DFT results

When C₃Pb [P-4m2] is calculated with PET-OMAD-S (machine-learned potential) (remark: without LO-TO splitting), the ω_max(Γ) is 891 cm-1.
When C₂MoSi [P6₃mc] is calculated with DFT (PBE), the DOS near EF (about ±0.2 eV) is 0.347 states/eV per atom.
When Ni2SiO4 [Fd-3m] is calculated with DFT (PBEsol), the electron effective mass is 0.95 m₀.
We ran DFT-LDA on BInNP [P-6m2] (at 1 GPa) and found that its average volume per atom is 15.9 Å3/atom.
When Al₆NbTi₂ [C222] is calculated with MACE-MPA-0 (machine-learned potential), the average volume per atom is 16.9 Å3/atom.
When ordered MgSe₀.₇₅S₀.₂₅ [Pm-3m] (+3.6% shear strain between [001] and [110]) is calculated with PBE0@PBE, the calculated electronic band gap is 3.26 eV.
We ran DFT (PBEsol) on Cl₅Cs₃Zn [I4/mcm] (remark: doubtful) and found that its directional harmonic mean hole mass ⟨1/mh*⟩⁻¹ is 2.148 m₀.
When NV₂ [R-3m] (on the lattice of Mo2N) is calculated with r2SCAN meta-GGA, the DOS near EF (about ±0.2 eV) is 0.976 states/eV per atom and the mean Fermi velocity ⟨vF⟩ is 2.566 10⁵ m/s.
When NbO₈Ta₂Ti [Cmmm] is calculated with DFT-LDA (remark: doubtful: it includes the strain energy of another functional's geometry), the enthalpy of formation is -3.07 eV atom⁻¹.
We ran SevenNet-l3i5 (machine-learned potential) on Al₄Ni₃Pt [Pm] and found that its modulus of rigidity (Hill average) is 50.75 GPa and its aggregate Young's modulus Y (VRH) is 138.0 GPa.
We ran r2SCAN meta-GGA on alpha-Sn and found that its average volume per atom is 35.4 Å3/atom. As measured, Sn (Fd-3m) has a volume of 34.19 Å³/atom (diffraction).
We ran DFT-LDA on ordered Mg₀.₇₅Zn₀.₂₅O [C2/m] (C2/m order with 46% unlike pairs) and found that its average volume per atom is 9.2 Å3/atom.